Calculated properties

Mn<sub>2</sub>AlB<sub>2</sub> MAB phase was studied in GGA-PBEsol, where its density of states within about 0.2 eV of the Fermi level equals 0.548 states/eV per atom, its spin polarisation near the Fermi level equals 30.57 % and its largest spin moment on one atom equals 0.412 μB. Measurements on Mn2AlB2 (Cmmm) find an ordered moment of 0.71 μB (for Mn, 1.6 K, neutron powder diffraction).
BaRu2As2 (space group I4/mmm) (at 20 GPa) was studied in GGA-PBE, where its density of states within about 0.2 eV of the Fermi level equals 0.369 states/eV per atom.
Within rev-vdW-DF2, AlB<sub>3</sub>N<sub>2</sub>As<sub>2</sub> (space group P3m1) is found to have a density of states within about 0.2 eV of the Fermi level of 0.174 states/eV per atom.
NiPd<sub>2</sub>In (space group F-43m) was studied in GGA-PBE, where its density of states within about 0.2 eV of the Fermi level equals 0.575 states/eV per atom and its mean Fermi velocity equals 4.735 10⁵ m/s.
Pb<sub>3</sub>Si<sub>5</sub> (space group Amm2) (strained +3.6% in shear between [001] and [010]) was studied in DFT-LDA, where its density of states within about 0.2 eV of the Fermi level equals 0.261 states/eV per atom.
TiHfCN (space group P4/mmm) (+0.5% equibiaxial strain in (001)) was studied in DFT-LDA, where its density of states within about 0.2 eV of the Fermi level equals 0.279 states/eV per atom, its mean Fermi velocity equals 6.908 10⁵ m/s, its energy relative to the unstrained cell equals 1.139 meV/atom and its mean in-plane stress, positive in tension equals 3.613 GPa.
CuSe (space group F-43m) was studied in r2SCAN+D3(BJ), where its density of states within about 0.2 eV of the Fermi level equals 0.775 states/eV per atom, its mean Fermi velocity equals 5.483 10⁵ m/s and its energy relative to the P63/mmc structure equals -0.76 meV/atom.
ZrTiCrN3 (space group P3m1) (on the lattice of ZrTiMoN3) was studied in DFT-LDA, where its density of states within about 0.2 eV of the Fermi level equals 0.468 states/eV per atom, its spin polarisation near the Fermi level equals 14.39 % and its largest spin moment on one atom equals 2.134 μB.
Within GGA-PBEsol, Nb2S5 (space group P2/m) (at 3 GPa) is found to have a density of states within about 0.2 eV of the Fermi level of 0.587 states/eV per atom.
Within revPBE, Heusler VCo<sub>2</sub>Sn is found to have a density of states within about 0.2 eV of the Fermi level of 0.966 states/eV per atom, a mean Fermi velocity of 1.587 10⁵ m/s, a spin polarisation near the Fermi level of 83.84 % and a largest spin moment on one atom of 1.099 μB.
Within SCAN, PbGa<sub>2</sub>H<sub>2</sub> (space group P-3m1) is found to have a density of states within about 0.2 eV of the Fermi level of 0.162 states/eV per atom.
Within r2SCAN+D3(BJ), GeGa2Te4 (space group R-3m) (at 1.5 GPa) is found to have a density of states within about 0.2 eV of the Fermi level of 0.420 states/eV per atom.
Ag (space group Im-3m) was studied in PW91 (remark: doubtful), where its density of states within about 0.2 eV of the Fermi level equals 0.287 states/eV per atom and its energy relative to the fcc structure equals 39.33 meV/atom.
Within DFT-LDA, Pt<sub>2</sub>Ge (space group P6<sub>3</sub>/mmc) (with the lattice vectors of Co<sub>2</sub>Ge) is found to have a density of states within about 0.2 eV of the Fermi level of 0.424 states/eV per atom.
Within LAK, HfTaCSi (space group R3m) (at p = 10 GPa) is found to have a density of states within about 0.2 eV of the Fermi level of 0.556 states/eV per atom and a mean Fermi velocity of 4.682 10⁵ m/s.
Ti<sub>3</sub>PtSi<sub>4</sub> (space group Pm) (+1% equibiaxial strain in (001)) was studied in revTPSS, where its density of states within about 0.2 eV of the Fermi level equals 0.635 states/eV per atom.
Within r²SCAN, ordered Ta<sub>0.75</sub>Nb<sub>0.25</sub>C (space group Pmm2) (+1% uniaxial deformation along [001]) is found to have a density of states within about 0.2 eV of the Fermi level of 0.810 states/eV per atom.
Within r²SCAN, Ag2NiSn (space group Pmmn) is found to have a density of states within about 0.2 eV of the Fermi level of 0.397 states/eV per atom.
Ta<sub>4</sub>Ge<sub>3</sub>C (space group P-43m) was studied in GGA-PBE, where its density of states within about 0.2 eV of the Fermi level equals 0.532 states/eV per atom.
Ti<sub>2</sub>InN MAX phase (-2.25% uniaxial deformation along [11-20]) was studied in DFT-LDA, where its density of states within about 0.2 eV of the Fermi level equals 0.480 states/eV per atom, its energy relative to the unstrained cell equals 5.153 meV/atom and its uniaxial stress, positive in tension equals -5.812 GPa.
Within WC, RhPtCuAl (space group F-43m) is found to have a density of states within about 0.2 eV of the Fermi level of 0.700 states/eV per atom and a mean Fermi velocity of 3.964 10⁵ m/s.
TiN (space group Fm-3m) (with the lattice vectors of ZrN) was studied in GGA-PBEsol, where its density of states within about 0.2 eV of the Fermi level equals 0.604 states/eV per atom, its mean Fermi velocity equals 5.348 10⁵ m/s, its shear modulus (Hill average) equals 80.89 GPa, its Young's modulus (Hill average) equals 183.4 GPa, its elastic constant C11 equals 139.2 GPa and its elastic constant C12 equals 55.57 GPa. In experiments on unstrained TiN (cubic, Fm-3m), the shear modulus is 192 GPa and the Young's modulus is 370 GPa.
W (space group Im-3m) was studied in RPBE, where its density of states within about 0.2 eV of the Fermi level equals 0.448 states/eV per atom and its mean Fermi velocity equals 8.014 10⁵ m/s.
Within RPBE, PbGe (space group F-43m) is found to have a density of states within about 0.2 eV of the Fermi level of 0.208 states/eV per atom and a mean Fermi velocity of 7.345 10⁵ m/s.
hcp Al (-2.4% equibiaxial strain in (0001)) was studied in GGA-PBE, where its density of states within about 0.2 eV of the Fermi level equals 0.415 states/eV per atom and its mean in-plane stress, positive in tension equals -3.321 GPa.
Within rev-vdW-DF2, HfTa<sub>2</sub>ZrSi<sub>4</sub> (space group Pmm2) (-1% equibiaxial strain in (001)) is found to have a density of states within about 0.2 eV of the Fermi level of 0.570 states/eV per atom.
LaPtSn (space group F-43m) was studied in DFT-LDA, where its density of states within about 0.2 eV of the Fermi level equals 1.865 states/eV per atom and its mean Fermi velocity equals 1.693 10⁵ m/s.
CoAgTe<sub>4</sub> (space group P2/m) (-0.75% equibiaxial strain in (001)) was studied in DFT-LDA, where its density of states within about 0.2 eV of the Fermi level equals 0.596 states/eV per atom.
BeGeAs<sub>2</sub> (space group R3m) was studied in GGA-PBE, where its density of states within about 0.2 eV of the Fermi level equals 0.058 states/eV per atom.
MnP-type FeP (+2% equibiaxial strain in (001)) was studied in r²SCAN (remark: not the ground state), where its density of states within about 0.2 eV of the Fermi level equals 0.311 states/eV per atom, its spin polarisation near the Fermi level equals -32.22 % and its largest spin moment on one atom equals 0.574 μB. Experiment gives unstrained FeP (MnP type, Pnma) an ordered moment of 0.41 μB (for Fe, double-helix order).
Within GGA-PBE, ordered Hf<sub>0.5</sub>Ti<sub>0.5</sub>Ge (space group Amm2) (strained +4.5% in shear between [001] and [100]) is found to have a density of states within about 0.2 eV of the Fermi level of 0.503 states/eV per atom and a mean Fermi velocity of 3.743 10⁵ m/s.
Within GGA-PBE, PdNi<sub>3</sub>Si<sub>4</sub> (space group Pm) (+3% biaxial strain parallel to (001), zero out-of-plane strain) is found to have a density of states within about 0.2 eV of the Fermi level of 0.283 states/eV per atom.